- Li2HfTeO6 [R3]: DD-r2SCANH with spin-orbit coupling calculated VBM–CBM gap 6.55 eV; vs measured: band gap = 3.98 eV (powder)
- La2Fe2O3S2 [I4/mmm, tetragonal]: DFT-r2SCAN average volume per atom 16.2 Å3/atom
- Ba3SrTa2O9 [P-3m1, trigonal]: GW (G0W0@r2SCAN) calculated VBM–CBM gap 5.55 eV
- B2 MgRh: DFT-PBE calculated VBM–CBM gap 0.00 eV
- MnO2 [I4/m, tetragonal]: DFT-r2SCAN calculated VBM–CBM gap 1.42 eV; vs measured: band gap = 1.3 eV (α)
- Mn2Ga3 [P4/m, tetragonal]: DFT-r2SCAN magnetization M 0.00 μB/atom
- Ga4BiSb3 [I-42m, tetragonal]: DFT-PBE heat of formation -0.12 eV atom⁻¹
- KNbO2 [P63/mmc, hexagonal]: HSEsol calculated smallest direct gap 2.31 eV, calculated density 5.59 g/cm^3, E_compound − E_competing phases -12 meV/atom
- CeIrAl4Si2 [P4/mmm, tetragonal]: DFT-r2SCAN calculated VBM–CBM gap 0.00 eV; vs measured: band gap = 0 eV (a metal, no gap)
- orthorhombic perovskite BaUO3: DFT-r2SCAN calculated density 8.15 g/cm^3, E_compound − E_competing phases -37 meV/atom, cohesive energy (E_coh) 6.62 eV atom⁻¹; vs measured: BaUO3 (cubic perovskite, Pm-3m): density = 8.25 g/cm³
- Cd2TcO4 [Pbam]: DFT-r2SCAN maximum atomic magnetic moment μ_max 1.76 μ_B, μ_0M 0.00 T, magnetic energy difference ΔE = E_other − E_FM (lowest-energy other order) -12 meV per magnetic atom
- Y2GeI2 [R-3m, rhombohedral]: DFT-PBE average volume per atom 36.0 Å3/atom
- RbMnBrCl3 [R3, rhombohedral]: DFT-r2SCAN calculated density 3.02 g/cm^3, E_compound − E_competing phases 39 meV/atom, cohesive energy (E_coh) 3.12 eV atom⁻¹
- Na2TlBi [Fm-3m], temperature: 300, doping: 20: DFT-r2SCAN N_v*K* for electrons (n = 10²⁰ cm⁻³, T = 300 K) 6.6, complexity factor N_v*K* at a hole doping level of 10²⁰ cm⁻³ and T = 300 K 37.3
- K2Cr3SbO8 [C2/m, monoclinic]: r2SCAN+U heat of formation -2.16 eV atom⁻¹
- BeO [P63mc, hexagonal]: DD-RSH-CAM calculated VBM–CBM gap 11.69 eV; vs measured: BeO (wurtzite, P63mc): band gap = 10.6 eV
- MnCoSi [P-62m, hexagonal]: DFT-r2SCAN maximum atomic magnetic moment μ_max 3.33 μ_B, μ_0M 1.37 T, abs(P(E_F)) 72 %, magnetic energy difference ΔE = E_other − E_FM (lowest-energy other order) 94.3 meV per magnetic atom; vs measured: MnCoSi (Pnma): ordered moment = 2.6 μB (for Mn, 4.2 K, neutron diffraction)
- TlPb2SbO4 [Pmm2]: r2SCAN+rVV10 calculated density 8.61 g/cm^3, cohesive energy (E_coh) 4.08 eV atom⁻¹
- TiCrSn [I4mm, tetragonal]: DFT-r2SCAN heat of formation -0.04 eV atom⁻¹
- ThSbSe [P4/nmm, tetragonal]: r2SCAN+rVV10 calculated density 9.02 g/cm^3, E_compound − E_competing phases 26 meV/atom, cohesive energy (E_coh) 5.42 eV atom⁻¹, total DOS at the Fermi energy 0.43 per eV per atom
- Eu2MoO4S2 [I-42m]: the Hubbard-I limit (on PBEsol, with multiplets scaled to measurement) charge transfer energy Δ_CT from the occupied bands to the 4f shell 0.80 eV, valency of the lanthanide ion within Hubbard-I 3
- Tm3O3(BO3) [P21/m, monoclinic]: DFT-PBE (remark: 4f moments left out) magnetization M 0.00 μB/atom
- NaAlTe2 [P-4m2, tetragonal]: DFT-HSE06 calculated VBM–CBM gap 1.87 eV
- MnReN2 [P63/mmc, hexagonal]: DFT-r2SCAN calculated density 10.06 g/cm^3, E_compound − E_competing phases 92 meV/atom, cohesive energy (E_coh) 5.33 eV atom⁻¹, total DOS at the Fermi energy 0.22 per eV per atom
- trirutile Cr2MoO6: r2SCAN+U+rVV10 calculated density 5.33 g/cm^3, E_compound − E_competing phases -12 meV/atom
- KLuP2S6 [Fdd2, orthorhombic]: a fit to the RPA's screening (on r2SCAN's bands) range-separation parameter of the model dielectric function 1.17 Å⁻¹
- NaY(CO3)2 [P63/m, hexagonal]: DFT-HSE06 calculated VBM–CBM gap 6.27 eV
- CaCo2 [P63/mmc, hexagonal]: DFT-r2SCAN maximum atomic magnetic moment μ_max 1.80 μ_B, μ_0M 0.69 T, abs(P(E_F)) 62 %, magnetic energy difference ΔE = E_other − E_FM (lowest-energy other order) 40 meV per magnetic atom
- Ag2AuIn4Pb2 [I4/mmm, tetragonal]: DFT-r2SCAN bulk modulus 57 GPa
- Na2RuSbO6 [R-3, rhombohedral]: DFT-HSE06 maximum atomic magnetic moment μ_max 1.56 μ_B, μ_0M 0.00 T, magnetic energy difference ΔE = E_other − E_FM (lowest-energy other order) -159 meV per magnetic atom
- KIBr2 [Pnma]: r2SCAN+rVV10 bulk modulus 15 GPa
- Cs2MnBr5 [P4/mmm]: r2SCAN+U+rVV10 heat of formation -1.52 eV atom⁻¹